DFT results

orthorhombic stannous oxide (SnO) (space group Pmn2₁), +1% biaxial strain in the (010) plane, other dimensions held
functional: PBE+D3(BJ)
E_strain: 0.517 meV per atom
average in-plane stress (tensile positive): 0.707 GPa

hexagonal IrRu₃ (space group P-6m2)
functional: MACE-MPA-0 (machine-learned potential)
atomic volume: 14.0 Å³/atom

rhombohedral perovskite caesium germanium iodide
functional: DFT-PBEsol
atomic volume: 40.0 Å³/atom
measured: volume 42.79 Å³/atom (293 K, diffraction)

SiO2 (space group P6222), +3% biaxial strain in the (10-10) plane
functional: DFT-PBE
remark: doubtful
E_strain: 15.81 meV per atom

trigonal Ga₂InAlO₆ (space group P-3m1), +1% biaxial strain in the (0001) plane
functional: DFT-PBEsol
E_strain: 2.270 meV per atom
average in-plane stress (tensile positive): 3.600 GPa

trigonal MoZrN₂ (space group P-3m1)
functional: DFT-PBE
atomic volume: 11.2 Å³/atom

orthorhombic ordered Ta₀.₅Nb₀.₅P (space group Imm2), +1% biaxial strain in the (100) plane
functional: PET-OMat-S+D3(BJ) (machine-learned potential)
lowest zone-centre optic mode frequency (negative when imaginary): 161.1 cm⁻¹

CoPt2Cu2 (space group R3m), -3% uniaxial strain along [11-20]
functional: DFT-PBEsol
density of states N(E) averaged over approximately EF ± 0.2 eV: 0.759 states/eV per atom
degree of spin polarisation around EF: -53.18 %
largest single-site spin moment (m_max): 1.772 Bohr magnetons
E_strain: 11.89 meV per atom
uniaxial stress (+ tensile, − compressive): -10.46 GPa

B4P2AsSb (space group Pmm2)
functional: DFT (r2SCAN)
effective mass of electrons: 0.30 mₑ

monoclinic SnHfS₂Se₂ (space group P2/m), +3% biaxial strain in the (100) plane
functional: PBE+D3(BJ)
E_strain: 15.07 meV per atom
average in-plane stress (tensile positive): 3.343 GPa

ZrNb3Si2Ge2 (space group Pmm2), at 12 GPa
functional: DFT-PBEsol
calculated electronic band gap: 0.00 eV

CdGeN2 (space group R3m), +2% biaxial strain in the (0001) plane
functional: PET-OMAD-S (machine-learned potential)
atomic volume: 13.8 Å³/atom